Simulation summary

With HSE06 hybrid DFT, we obtain for BaAg2ZrS4 (space group I222) a theoretical band gap of 1.7 eV.

Calculations on Li2CrO3 (space group P-1) with r²SCAN+U yield a volume of 10 Å³/atom.

With r2SCAN meta-GGA, we obtain for Pt2HfIn (space group P6_3/mmc) a density of 15.33 g/cm³, an energy above competing phases of 48 meV/atom, a cohesive energy of 5.96 eV/atom and a states at Fermi level of 0.46 per eV per atom.

Calculations on PbF4 (space group I4/mmm) with r²SCAN+rVV10 yield a volume of 14 Å³/atom. When it is measured, the volume is 14.48 Å³/atom (diffraction).

Calculations on ordered Rb0.5K0.5SnI3 (space group R3) with r²SCAN+rVV10 yield a volume of 45 Å³/atom.

Calculations on D022 Pd3In with DFT (PBE) yield a net moment of 0.0 μB/atom.

Calculations on Cs2Te (space group Pnma) (treated as non-magnetic) with DFT (PBE) yield an energy of formation of -1.0 eV/atom. Experiment gives Cs2Te (Pnma) a formation enthalpy of -363 kJ/mol (at 298.15 K, by solution calorimetry).

Calculations on TiVNi (space group Cmcm) with r2SCAN meta-GGA yield an energy of formation of -0.2 eV/atom.

With HSE06 hybrid DFT, we obtain for Cu2ZnGa2S5 (space group C222) a theoretical band gap of 2.2 eV.

Calculations on Si2NH7 (space group P2_1) with r²SCAN+D4 yield a density of 1.10 g/cm³ and an energy above competing phases of 68 meV/atom.

Calculations on Ti2Nb2Ga (space group I4/mmm) with r2SCAN meta-GGA yield an energy of formation of -0.3 eV/atom.

With HSE06 hybrid DFT, we obtain for Cs3SrTlPb3 (space group C2/m) a theoretical least direct gap of 0.93 eV.